At the DFT (r2SCAN) level, Y₃PtZn₃Si₂ in P-62m shows an absorption of a small sphere in water (400 to 700 nm) of 12 μm²/μm³ and an absorption of a small sphere in water (700 to 1350 nm) of 5.6 μm²/μm³. According to DFT (r2SCAN), Rh5Pd2Pt5 in C2/m has a site moments (Pd) of 0.43 μB. At the DFT (r2SCAN) level, ZrNi₃Si₂ in C2/m shows a nearest neighbours (Ni–Si) of 2.18 Å, a nearest neighbours (Zr–Ni) of 2.79 Å and a nearest neighbours (Zr–Si) of 2.80 Å. At the DFT (r2SCAN) level, LaTa2O5N in Pc shows an electrons per atom (filled shells, O 2p) of 4.9, a band centre from the valence band top (filled shells, O 2p) of -3.30 eV, an electrons per atom (filled shells, N 2p) of 4.1 and a band centre from the valence band top (filled shells, N 2p) of -1.53 eV. At the r2SCAN+U level, CaNiSiO₄·H₂O in Cc shows an electron effective mass of 20.00 m_e. According to DFT (r2SCAN), Y₄Zn₂GaAl in R-3m has a colour CIELAB (L*) of 80, a colour CIELAB (a*) of 0.00, a colour CIELAB (b*) of 1 and a colour CIELAB (C*) of 1. At the r2SCAN+U level, Rb₂NaNiF₆ in I4/mmm shows a mean spins with what they induce (Ni) of 1 μB. At the DFT (r2SCAN) level, Mg2In in Pnma shows a resistivity times mean free path along worst axis of 13.4 ×10⁻¹⁶ Ω m². According to DFT (r2SCAN), Sr₂AlIrO₆ in Fm-3m has a mean Bader charge (Sr) of 1.63 e, a mean Bader charge (Al) of 2.61 e, a mean Bader charge (Ir) of 2.01 e and a mean Bader charge (O) of -1.31 e. According to r2SCAN+U, MgV4O8 in Pm has an electrons per atom (filled shells, V 3d) of 3.0, a band centre from the valence band top (filled shells, V 3d) of -3.46 eV, an electrons per atom (filled shells, O 2p) of 5.0 and a band centre from the valence band top (filled shells, O 2p) of -4.65 eV. According to r2SCAN shifted to the HSE06 gap, AgAlSe₂ in R-3m has a computed onset above band gap of 0.42 eV, an onset of direct absorption at 10 per μm of 3.30 eV, a direct absorption at 589 nm of 0.00 per μm and an efficiency of an ideal solar cell 0.5 μm thick by direct absorption of 13.0 %. According to hybrid DFT (HSE06), Sr₂CeRhO₆ in P2₁/c has a sizes of the largest moments within atomic spheres (Rh) of 0.60 μB. According to r2SCAN+rVV10, NaTl₂CaCl₅ in Cmc2₁ has a formation energy of -1.93 eV/atom. According to r2SCAN+rVV10, C₃₀H₂₆N₈NiO₄S₆ in P-1 has an electrons per atom (filled shells, Ni 3d) of 8.7, a band centre from the valence band top (filled shells, Ni 3d) of -1.40 eV, an electrons per atom (filled shells, C 2p) of 2.5, a band centre from the valence band top (filled shells, C 2p) of -6.39 eV, an electrons per atom (filled shells, O 2p) of 4.3 and a band centre from the valence band top (filled shells, O 2p) of -5.32 eV. At the r2SCAN+rVV10 level, Cs₂AgPdCl₅ in P4/mmm shows an electron effective mass of 0.51 m_e. At the r2SCAN+rVV10 level, C5H7Br3N2 in P21/c shows a volume of 12.6 Å³/atom. Experiment gives C5H7Br3N2 (P21/c) a volume of 12.98 Å³/atom (150 K, diffraction). According to DFT (r2SCAN), Gd₃TaO₇ in Pnma has an elastic constant (C11) of 277 GPa, an elastic constant (C12) of 118 GPa, an elastic constant (C13) of 71.5 GPa, an elastic constant (C22) of 277 GPa, an elastic constant (C23) of 92.4 GPa and an elastic constant (C33) of 163 GPa. According to r2SCAN+rVV10, C₁₀H₁₄CoN₂O₁₀P₂ in P2₁/c has a magnetic moment of 0.08 μB/atom. At the DFT (r2SCAN) level, ZrRh₂Ag in P4/mmm shows a mean Bader basin volume (Zr) of 12.5 Å³, a mean Bader basin volume (Rh) of 17.7 Å³ and a mean Bader basin volume (Ag) of 16.0 Å³. According to DFT (r2SCAN), MgSiTeO₆ in P-31c has a nearest neighbours (Si–O) of 1.79 Å, a nearest neighbours (Te–O) of 1.92 Å and a nearest neighbours (Mg–O) of 2.15 Å. At the r2SCAN+rVV10 level, Ge₂AsTe₄ in C2/m shows a bulk modulus of 44 GPa. At the DFT (r2SCAN) level, CoNiB₂ in Amm2 shows a computed band gap of 0.00 eV. At the r2SCAN+rVV10 level, Cs2MgZnCl6 in R-3m shows a mean Bader basin volume (Cs) of 34.7 Å³, a mean Bader basin volume (Mg) of 5.5 Å³, a mean Bader basin volume (Zn) of 10.3 Å³ and a mean Bader basin volume (Cl) of 29.1 Å³. At the DFT (r2SCAN) level, CeIr₂B₂ in Fddd shows a resistivity times mean free path along worst axis of 24.7 ×10⁻¹⁶ Ω m² and a spin polarisation of current of -21 %. According to DFT (r2SCAN), Mn₃NiPt₄ in I4/mmm has a volume of 14.3 Å³/atom. According to r2SCAN+U, Li4BaCu3F12 in Im-3 has an other spins edge below the valence band top of 0.27 eV and an other spins edge above the conduction band bottom of 2.88 eV. According to r2SCAN+rVV10, Sc2S3 in R-3m has a formation energy of -2.12 eV/atom. Experiment gives Sc2S3 (Fddd) a formation enthalpy of -1171.5 kJ/mol (298 K). At the DFT (r2SCAN) level, Ca₂Rh₂GaSn₃ in Cm shows a unscreened plasma energy of free electrons of 4.27 eV, a least unscreened plasma energy over polarisations of 3.68 eV, a lowest plasmon of 13.27 eV, a plasmonic quality −ε1/ε2 at 633 nm of 0.01, a sunlight absorbed by an opaque piece of 44 % and a daylight through a 10 nm film of 34 %. At the DFT (r2SCAN) level, VCo₂Cu in Fm-3m shows an interband ε2 (0.5 eV) of 41, an interband ε2 (0.75 eV) of 37, an interband ε2 (1 eV) of 41, an interband ε2 (1.25 eV) of 35, an interband ε2 (1.5 eV) of 34 and an interband ε2 (2 eV) of 39. According to DFT (r2SCAN), Pt₃Ag₅ in C2/m has a nearest neighbours (Pt–Pt) of 2.76 Å and a nearest neighbours (Ag–Ag) of 2.80 Å. According to DFT (r2SCAN), RbK₂Cu₃P₂ in R-3m has an electrons per atom (filled shells, Rb 4p) of 6.0, a band centre from the valence band top (filled shells, Rb 4p) of -12.21 eV, an electrons per atom (filled shells, K 3p) of 6.0, a band centre from the valence band top (filled shells, K 3p) of -14.47 eV, an electrons per atom (filled shells, Cu 3d) of 9.8 and a band centre from the valence band top (filled shells, Cu 3d) of -2.10 eV. At the hybrid DFT (HSE06) level, Rb₂Pb₂Te₂S in C2/m shows a computed band gap of 1.49 eV.